- In5RhCe (space group P4/mmm, no. 123): revTPSS unit-cell parameter a 4.623 angstrom, c 7.431 angstrom; vs lab value: a = 4.652, c = 7.544 Å (single crystal, single-crystal X-ray diffraction)
- B2 RhSc: LDA unit-cell parameter a 3.153 angstrom; vs lab value: a = 3.206 Å (CsCl type)
- Ni: optB86b-vdW unit-cell parameter a 3.490 angstrom; vs lab value: a = 3.524 Å (cubic)
- Mn2CaO4 marokite: PBEsol unit-cell parameter a 3.158 angstrom, unit cell dimension b 9.810 angstrom, c 9.600 angstrom; vs lab value: a = 3.155, b = 9.988, c = 9.677 Å (293 K, diffraction, on the paper's own axes)
- type-I clathrate Au3Ba4Ge20: rev-vdW-DF2 unit-cell parameter a 10.886 angstrom; vs lab value: a = 10.797 Å (clathrate type I, 298 K)
- BaSnS2 (space group P21/c): PBE unit-cell parameter a 6.175 angstrom, unit cell dimension b 12.501 angstrom, unit cell parameter beta 94.84 deg; vs lab value: a = 6.092, b = 12.162, c = 6.246 Å (monoclinic, P21/c setting, powder XRD, on the paper's own axes)
- CdEuGeSe4 (space group Ama2, no. 40): HSE06 unit-cell parameter a 10.904 angstrom, unit cell dimension b 10.768 angstrom, c 6.709 angstrom; vs lab value: a = 10.752, b = 10.627, c = 6.674 Å (293 K, X-ray diffraction, on the paper's own axes)
- LiCsSO4 (space group Pnma, no. 62): r²SCAN+D4 unit-cell parameter a 8.577 angstrom, unit cell dimension b 5.437 angstrom, c 9.543 angstrom; vs lab value: a = 8.809, b = 5.449, c = 9.444 Å (diffraction, on the paper's own axes)
- bixbyite In2O3: HSEsol unit-cell parameter a 10.059 angstrom; vs lab value: a = 10.118 Å (bulk)
- PdSe (space group P42/mbc, no. 135): PBE unit-cell parameter a 11.766 angstrom, c 7.114 angstrom; vs lab value: a = 11.565, c = 6.998 Å
- orthorhombic ZnSiN2 (space group Pna21, no. 33): vdW-DF3-opt2 unit-cell parameter a 5.254 angstrom, unit cell dimension b 6.266 angstrom, c 5.047 angstrom; vs lab value: a = 5.246, b = 6.28, c = 5.022 Å (powder XRD, on the paper's own axes)
- D03 GaFe3: OFR2 unit-cell parameter a 5.697 angstrom; vs lab value: a = 5.812 Å
- C15 Co2Hf: BLYP unit-cell parameter a 6.964 angstrom; vs lab value: a = 6.918 Å (C15 Cu2Mg type)
- tetragonal Pb2CsBr5: SCAN unit-cell parameter a 8.498 angstrom, c 15.423 angstrom; vs lab value: a = 8.493, c = 15.179 Å (layered tetragonal, single crystal, 300 K, single-crystal XRD)
- antifluorite Li2Se: RPBE unit-cell parameter a 6.089 angstrom; vs lab value: a = 6.002 Å (antifluorite)
- RbCoF3 (space group Pm-3m): LDA unit-cell parameter a 3.997 angstrom; vs lab value: a = 4.127 Å